Calculated properties

LiNaB2F8 (Amm2) ((010) biaxial strain, ε = -0.5%) was studied in HSE06@PBE, where its calculated band gap equals 10.53 eV. Within DFT (PBE), NbTaNa2O6 (P4/mmm) is found to have a volume of 12.6 Å³/atom. Within r2SCAN meta-GGA, a sheet of PdNb2Te6 (-1.5% biaxial strain in its plane) is found to have a density of states within about 0.2 eV of the Fermi level of 0.252 states/eV per atom, an energy relative to the unstrained cell of 4.182 meV/atom and a mean in-plane stress, positive in tension of -1.024 N/m. As measured, ZnS (F-43m) has a volume of 19.84 Å³/atom (diffraction). zincblende ZnS (F-43m) was studied in r²SCAN+rVV10, where its volume equals 19.3 Å³/atom. Cd2AsI (R-3m) was studied in MACE-MPA-0 (machine-learned potential) (remark: without LO-TO splitting), where its highest zone-center phonon frequency equals 113 cm-1. Within HSE06@PBE, Cd4SSeTe2 (Pm) is found to have a calculated band gap of 0.86 eV. Within PBE+rVV10L, CdSnSb2 (P3m1) (+3% uniaxial strain along [0001]) is found to have a density of states within about 0.2 eV of the Fermi level of 0.313 states/eV per atom, an energy relative to the unstrained cell of 4.857 meV/atom and a uniaxial stress, positive in tension of 1.517 GPa. Within DFT (PBE), a 2D form of GeSe (biaxially strained in plane by -1.5%) is found to have an energy relative to the unstrained cell of 4.017 meV/atom and a mean in-plane stress, positive in tension of -0.909 N/m. Within DFT (PBEsol), AlInPAs (R3m) ((0001) biaxial strain, ε = -2%) is found to have a volume of 23.4 Å³/atom. ZnSnPbSe3 (P3m1) was studied in rev-vdW-DF2 (remark: doubtful), where its density of states within about 0.2 eV of the Fermi level equals 0.042 states/eV per atom. In5PAs2Sb2 (R3m) ((0001) biaxial strain, ε = +1.5%) was studied in DFT (PBE) (remark: doubtful), where its density of states within about 0.2 eV of the Fermi level equals 0.048 states/eV per atom. Ga4InAlP4As2 (Cm) (+2% (100) biaxial strain, out-of-plane dimension fixed) was studied in DFT (PBEsol), where its hole mass (harmonic mean over directions) equals 0.164 m_e, its energy relative to the unstrained cell equals 9.920 meV/atom and its mean in-plane stress, positive in tension equals 3.485 GPa. A 2D form of TiSe2 was studied in r2SCAN meta-GGA, where its lattice constant a equals 3.557 Å, its mean distance to the nearest neighbour equals 2.555 Å and its height between the outermost atoms equals 3.039 Å. In the lab, unstrained MoN (P63mc) shows a band gap of 0 eV (a metal, no gap). MoN (P63/mmc) ((0001) biaxial strain, ε = -2%) was studied in rSCAN, where its calculated band gap equals 0.00 eV. HfGeTi2O8 (Pmm2) (using the HfZrTi2O8 cell parameters) was studied in r²SCAN+D3(BJ), where its calculated smallest direct gap equals 1.829 eV. Within r2SCAN meta-GGA, a 2D form of Zr2Hf2S3Se5 is found to have an electron affinity of 5.15 eV. Within DFT (PBEsol), HfLu2Ba (P-6m2) is found to have a calculated band gap of 0.00 eV. A 2D form of AlCuI4 (biaxially strained in plane by +0.5%) was studied in MACE-MPA-0 (machine-learned potential), where its energy relative to the unstrained cell equals 0.292 meV/atom and its mean in-plane stress, positive in tension equals 0.195 N/m. Within PET-MAD-S 1.6 (machine-learned potential), ZnCdO2 (P3m1) ((0001) biaxial strain, ε = -0.5%) is found to have a volume of 13.8 Å³/atom. Within DFT (PBEsol), Pt3Mo2 (P-3m1) (using the Mo2Ru3 cell parameters) is found to have a density of states within about 0.2 eV of the Fermi level of 1.315 states/eV per atom. Pb2KO6I (Fm-3m) was studied in MACE-MPA-0 (machine-learned potential), where its lowest optical phonon at the zone centre (negative if imaginary) equals -227.8 cm⁻¹. Within DFT (PBEsol), SnGeO4 (Pnc2) ((001) biaxial strain, ε = +3%) (remark: doubtful) is found to have a hole mass (harmonic mean over directions) of 1.752 m_e. Sn2Ir (Fm-3m) was studied in r2SCAN meta-GGA, where its density of states within about 0.2 eV of the Fermi level equals 0.414 states/eV per atom, its mean Fermi velocity equals 7.856 10⁵ m/s, its shear modulus (Hill average) equals 36.75 GPa, its Young's modulus (Hill average) equals 100.8 GPa, its elastic constant C11 equals 186.1 GPa and its elastic constant C12 equals 103.7 GPa. Experiment gives NiF2 (P42/mnm) a density of 4.7 g/cm³ (298 K) and a = 4.65, c = 3.08 Å (rutile). Within DFT (PBE), rutile NiF2 (P42/mnm) (remark: not the ground state) is found to have a density of 4.642 g/cm³, a mean distance to the nearest neighbour of 2.026 Å, a lattice constant a of 4.707 Å, a lattice constant c of 3.122 Å and a mean distance from the Ni site to its 6 nearest neighbours of 2.031 Å.